1. Ag3Cu2NiSn2 in Pmm2: DFT-PBEsol (remark: without LO-TO splitting) highest zone-center phonon 197 cm⁻¹
2. tetragonal SrSi₂: DFT-PBE volume 23.0 Å³ per atom; vs lab value: volume = 22.63 Å³/atom (diffraction)
3. ZrMoS₄, sheet, both in-plane lattice constants changed by +0.5%: PET-OMat-S (machine-learned potential) energy relative to the unstrained cell 0.656 meV/atom, mean in-plane stress, positive in tension 0.629 N/m
4. HfSiO₄ in Cmmm: DFT-PBE calculated band gap 1.79 eV; vs lab value: HfSiO4 (amorphous): band gap = 6.0 eV
5. PbSi₂C₃ in P3m1: GW (G₀W₀@PBE) calculated band gap 0.81 eV
6. NiCuIn in P3m1, at a pressure of 10 GPa: DFT-PBEsol volume 13.1 Å³ per atom
7. HfZrO4 in Pmmn, -1.5% biaxial strain in the (001) plane: DFT-r2SCAN calculated smallest direct gap 4.899 eV
8. Y3Si2F in P-4m2: PET-MAD-S 1.6 (machine-learned potential) (remark: without LO-TO splitting) highest zone-center phonon 337 cm⁻¹
9. ordered ZnS₀.₂₅Se₀.₇₅ in Cc: DFT-r2SCAN density 5.030 g/cm³, mean distance to the nearest neighbour 2.392 Å, lattice constant a 13.71 Å, lattice constant b 7.915 Å, lattice constant c 6.849 Å, β of the conventional cell 109.5 °
10. high-temperature clinoenstatite (MgSiO3) in C2/c, +1% uniaxial strain along [100]: HSE06@PBE calculated band gap 6.33 eV; vs lab value: unstrained MgSiO3 (enstatite, Pbca): band gap = 8.8 eV (300 K, normal-incidence specular reflectance)
11. YPd₃N₂I₂ in Cc: DFT-PBE shortest distance from Y to its first shell of neighbours 2.248 Å, longest distance from Y to its first shell of neighbours 2.320 Å
12. ordered Cd₀.₅Hg₀.₅S₀.₅Se₀.₅ in P3m1, biaxially strained by -3% in the (0001) plane, cell otherwise fixed: B3LYP calculated smallest direct gap 1.102 eV